Computed values

hexagonal WC (space group P-6m2) by r²SCAN-L → a-axis lattice constant 2.922 Å, c-axis lattice parameter 2.847 Å [measured: a = 2.9, c = 2.831 Å (simple hexagonal)]
antifluorite dimagnesium stannide by RPBE → E_form -0.2 eV per atom [measured: formation enthalpy = -74 kJ/mol (fluorite type, from Mg and grey Sn)]
diopside (CaMgSi2O6) (space group C2/c) by vdW-DF2, Reuss's bound, as under hydrostatic pressure → bulk elastic modulus 99 GPa [measured: bulk modulus = 113.5 GPa (clinopyroxene, 298 K)]
alpha-caesium chloride (space group Pm-3m) by r²SCAN+rVV10, Reuss's bound at 300 K → bulk elastic modulus 18 GPa [measured: bulk modulus = 17.1 GPa (piston volume)]
NaNO2 (space group Imm2) by HSEsol → second-order elastic constant C33 67.1 GPa, second-order elastic constant C44 13.8 GPa, second-order elastic constant C66 11.3 GPa
spinel CdCr2O4 (space group Fd-3m) by vdW-DF-cx → volume per atom 11 Å³ per atom [measured: volume = 11.34 Å³/atom (diffraction)]
zinc tantalate (space group P4_2/mnm) by HSE06+D3 (remark: of the electrons alone, at long wavelengths) → refractive index 2.16, optical birefringence 0.0769
EuCd2P2 (europium cadmium phosphide) (space group P-3m1) by PBE → a-axis lattice constant 4.360 Å, c-axis lattice parameter 7.073 Å [measured: a = 4.325, c = 7.177 Å (trigonal CaAl2Si2-type, 298 K, XRD)]
Pd-Al compound Pd2Al (space group Pnma) by optB86b-vdW → a-axis lattice constant 5.435 Å, b lattice parameter 4.073 Å, c-axis lattice parameter 7.819 Å
bismuth tungsten oxide (space group Pca2_1), on the r2SCAN structure by PBE0 → theoretical minimum direct band gap 4.11 eV
half-Heusler YNiSb by r²SCAN → cohesive energy per atom 4.76 eV per atom
NaCaB5O6(OH)6·5H2O (space group P-1) by r²SCAN → a-axis lattice constant 6.608 Å, b lattice parameter 8.740 Å, c-axis lattice parameter 12.751 Å, lattice angle α 105.26 degrees, angle between the a and c axes 90.34 degrees, γ 108.94 degrees
Lu-Ni compound LuNi (space group Pnma) by HSEsol → a-axis lattice constant 6.745 Å, b lattice parameter 4.063 Å, c-axis lattice parameter 5.300 Å
calcium metavanadate (space group C2/m) by r²SCAN → electronic part of the relative permittivity (ε_el) 3.74
CaNb2O6 (space group Pbcn), on the r2SCAN structure by DD-RSH-CAM with spin-orbit coupling → theoretical E_gap 6.6 eV
CsTmCdTe3 (cesium thulium cadmium telluride) (space group Cmcm) by rVV10 → E_form -1.0 eV per atom
Ba2BiInSe5 (barium bismuth indium selenide) (space group Cmc2_1) by LDA → volume per atom 29 Å³ per atom [measured: volume = 30.29 Å³/atom (293 K, diffraction)]
inverse spinel magnesium ferrite (space group Imma) by r²SCAN → E_form -2.1 eV per atom [measured: MgFe2O4 (magnesioferrite, Fd-3m): formation enthalpy = -1427 kJ/mol, or -2.1135 eV/atom (298.15 K)]
hcp technetium by optB86b-vdW → second-order elastic constant C33 571 GPa, second-order elastic constant C44 132 GPa, second-order elastic constant C66 136 GPa
A15 V3Si (space group Pm-3n) by revPBE+D3 → net spin moment 0.0 μB/atom
orthorhombic beryllium silicon nitride (space group Pna2_1) by r²SCAN0 → theoretical minimum direct band gap 7.86 eV
Ta2NiS5 (space group Cmcm), on the r2SCAN+rVV10 structure by PBEsol-1/2 → theoretical E_gap 0.5 eV [measured: band gap = 0.3 eV (single crystal, 15 K, electronic Raman scattering)]
rock-salt ZrN (space group Fm-3m) by RPBE → a-axis lattice constant 4.619 Å [measured: a = 4.574 Å (cubic)]
Na2MnGe2Se6 (space group I4/mcm) by r²SCAN → a-axis lattice constant 7.856 Å, c-axis lattice parameter 19.118 Å [measured: a = 7.772, c = 19.077 Å (153 K, diffraction)]
ytterbium(II) telluride (space group Fm-3m) by MS2 → second-order elastic constant C33 123 GPa, second-order elastic constant C44 20.0 GPa, second-order elastic constant C66 20.0 GPa
hydroxyl topaz (Al2SiO4(OH)2) (space group Pnma) by vdW-DF3-opt2 → E_form -2.6 eV per atom
rock-salt sodium fluoride by vdW-DF3-opt2 → volume per atom 12 Å³ per atom [measured: volume = 12.49 Å³/atom (341 K, diffraction)]
CeNiC2 (cerium nickel carbide) (space group Amm2) by r²SCAN+D3 → second-order elastic constant C33 259 GPa, second-order elastic constant C44 120 GPa, second-order elastic constant C66 77.4 GPa
rock-salt sodium bromide (space group Fm-3m) by r²SCAN+D3 → effective isotropic shear modulus μ 14.7 GPa, isotropic Young's modulus 36.8 GPa, Poisson's ratio of a randomly oriented polycrystal 0.249, second-order elastic constant C11 54.0 GPa, second-order elastic constant C12 9.6 GPa, second-order elastic constant C13 9.6 GPa [measured: shear modulus = 11 GPa (cubic, 293 K, polycrystal average from single-crystal data), Young's modulus = 28 GPa (cubic, 293 K, polycrystal average from single-crystal data), Poisson's ratio = 0.264 (rock salt, 295 K, Hill average of single-crystal constants, ultrasonic pulse), C11 = 39.7 GPa (cubic, single crystal, 300 K), C12 = 10.13 GPa (NaCl type, single crystal, 298 K, adiabatic)]
layered LiCoO2 (space group R-3m) by revPBE → E_form -1.3 eV per atom [measured: formation enthalpy = -679.6 kJ/mol (powder, 300 K)]
AgVO2(IO3)2 (space group Pccn), on the r2SCAN structure by r²SCAN with spin-orbit coupling → theoretical minimum direct band gap 1.43 eV
chalcopyrite cadmium tin diarsenide by HSE06+D3 → a-axis lattice constant 6.058 Å, c-axis lattice parameter 11.841 Å [measured: a = 6.093, c = 11.936 Å (chalcopyrite, 300 K)]